Simulation summary

Calculations on the (100) surface plane of titanium(II) selenide (Pnma, No. 62) (film 9.6 angstroms in thickness) with PBE (remark: doubtful: it includes the strain energy of another functional's geometry) yield a surface energy σ of 1.2 J m-2.
Calculations on the (001) surface of HfPtSi (Pnma) (11.3 Å film) with PBE yield an average nearest-neighbor distance ⟨dNN⟩ of 2.562 Å, a slab thickness d between the centres of the outermost atoms of 9.932 Å and a minimum interatomic distance of 2.446 Å.
With PET-OMat-S (machine-learned potential), we obtain for FeMnTe2 (P-3m1, No. 164) a Hill-averaged shear modulus GH of 40.51 GPa, a Hill Young's modulus EH of 97.29 GPa, an elastic stiffness constant C11 of 106.1 GPa, an elastic stiffness constant C12 of 17.67 GPa, an elastic stiffness constant C13 of 36.12 GPa and an elastic stiffness constant C33 of 95.87 GPa.
Calculations on bcc elemental iron with PBE yield a DOS within ~0.2 eV of EF of 0.929 states/eV per atom, a ⟨vF⟩ of 4.208 10⁵ m/s, a spin polarisation of the electronic states near the Fermi level of 45.61 % and a maximum local spin moment of 2.143 μ_B. Experimentally, it has an ordered moment of 2.2 μB (for Fe, neutron scattering).
Calculations on ordered Hf0.8Ti0.2C (R-3m, No. 166) with r2SCAN yield a formation energy per atom of -1.1 eV/atom.
With PBEsol, we obtain for the (010) surface of PtNiGeSi (P21/m) (7.1 Å film) a surface energy σ of 1.7 J m-2.
Calculations on the (110) surface of beta-cristobalite SiO2 (I-42d) (10.6 Å film) with PBE yield an E_vac − E_VBM of 8.2 eV. As measured, SiO2 (amorphous) has an ionisation energy of 9.4 eV.
With MACE-MPA-0+D3(BJ) (machine-learned potential), we obtain for a neutral missing Sr atom (VSr) (next to 1 Cd, 4 Ge and 3 Hg) in ordered Sr2Hg0.5Cd0.5Ge (R-3m, No. 166) (32-atom supercell, referenced to the pure elements) a defect formation enthalpy ΔHf of 1.7 eV.
Calculations on PtSn2SSe5 (Cm, No. 8) with PBE+D3(BJ) (remark: doubtful) yield a total (electronic + ionic) dielectric constant of 20.
With HSE06, we obtain for sphalerite zinc telluride a theoretical max. energy gap near EF of 2.367 eV and a theoretical energy of the lowest unoccupied state relative to the highest occupied state of 2.367 eV. Experiment gives ZnTe (F-43m) a band gap of 2.25 eV (sphalerite, at Γ).
Calculations on a (110) slab of hafnium(IV) carbide (with a thickness of about 14 Å) with r2SCAN (remark: doubtful) yield a DOS within ~0.2 eV of EF of 0.269 states/eV per atom.
With WC, we obtain for the (100) surface of rutile WO2 (P42/mnm) (12.5 Å film) a DOS within ~0.2 eV of EF of 0.289 states/eV per atom.
With HSE06@PBE, we obtain for the (11-20) surface plane of ordered Cd0.5Zn0.5Te (R3m, No. 160) (film 4.4 angstroms in thickness) a theoretical smallest valence-to-conduction band gap at the same k-point of 2.906 eV.
With PBE, we obtain for the (11-20) surface plane of AgLiCl2 (R-3m, No. 166) (film 7.4 angstroms in thickness) an E_vac − E_CBM of 3.2 eV.
With rSCAN, we obtain for Na2GeS3 (Cmc21) a reciprocal of the direction-averaged inverse hole effective mass of 1.344 m_0.
With mBJ, we obtain for ordered Sc0.25In0.5Al0.25N (P2/m, No. 10) an electron effective mass m* of 0.22 m_0.
With optB88-vdW, we obtain for ordered W0.5Mo0.5SSe (Pm, No. 6) a theoretical max. energy gap near EF of 0.770 eV and a theoretical energy of the lowest unoccupied state relative to the highest occupied state of 0.770 eV. In experiments on W0.5Mo0.5SSe (alloy, P63/mmc), the optical gap is 1.74 eV (nanostructure, UV-Vis absorbance).
Calculations on a two-dimensional (2D) nanosheet of HfSSe (P3m1, No. 156) (2 layers thick) with HSE06@PBE yield an E_vac − E_VBM of 6.2 eV.
With PBE, we obtain for the (100) surface plane of B2AlN3 (I-4m2, No. 119) (film 4.1 angstroms in thickness) an E_vac − E_CBM of 5.2 eV.
Calculations on Al7P3SbAs3 (P1, No. 1) with HSE06@PBE yield a theoretical electronic band gap of 2.0 eV.
With GFN1-xTB (tight binding), we obtain for Ga2PAs (Pmn21) a bulk modulus B of 62 GPa.
Calculations on a neutral missing Ge atom (VGe) (site 1 of 2) in ordered Ge0.375Si0.625 (Amm2, No. 38) (supercell of 32 atoms) with optB88-vdW yield a theoretical energy of the lowest unoccupied state relative to the highest occupied state of 0.000 eV.
Calculations on the (110) surface of β-Zn2V2O7 (C2/m) (5.0 Å film) with PBEsol yield an E_vac − E_CBM of 5.2 eV.
Calculations on a two-dimensional (2D) nanosheet of indium(II) sulfide (R3m, No. 160) (1L) with HSE06@PBE yield a theoretical electronic band gap of 2.6 eV. Measurements on bulk InS (orthorhombic, Pnnm) find a band gap of 1.9 eV.